Calculated properties

Al₂PAs (R3m), [0001] axis strained uniaxially by +1%; GW (G0W0 from PBE); theoretical energy band gap 2.01 eV
CdHgS2 (P3m1); WC (remark: doubtful: the gap is so narrow that the bands may be crossed or inverted); theoretical energy band gap 0.14 eV
YNbSe₄ (P-4m2); LDA; theoretical energy band gap 0.00 eV
GaAlN2 (P3m1), -0.75% uniaxial strain along [0001]; LDA; theoretical energy band gap 2.88 eV
Cd₂MnS₃ (Imm2), +2.25% [010] uniaxial strain, lateral dimensions fixed; PBEsol; theoretical energy band gap 0.34 eV
LaTaO4 (P-4m2); r²SCAN; theoretical energy band gap 2.44 eV
Pb₂ZrSnO₆ (R3m), (0001) biaxial strain, ε = +1.6%; PBE; theoretical energy band gap 3.01 eV
WMoS₄ (P-6m2); HSE06@PBE; theoretical energy band gap 1.29 eV; vs experiment: WMoS4 (alloy, P63/mmc): band gap = 1.4 eV (photoluminescence at ambient conditions)
MoIrGe₂ (P2₁), (001) biaxial strain, ε = -2.4%; PBE; theoretical energy band gap 0.00 eV
Ge₃Si₃N₈ (Pm); PBEsol+D3(BJ); theoretical energy band gap 3.36 eV
TaMo2Cu2Al6 (Cm), +1.6% biaxial strain in the (001) plane; BLYP; theoretical energy band gap 0.00 eV
Sc₆HgAlC₂ (P4/mmm), (001) biaxial strain, ε = -1.5%; LDA; theoretical energy band gap 0.00 eV